Calculated properties

V2B3 [Cmcm]
functional: PET-MAD-S 1.6 (machine-learned potential)
volume: 8.2 Å³/atom
measured: volume 8.41 Å³/atom (diffraction)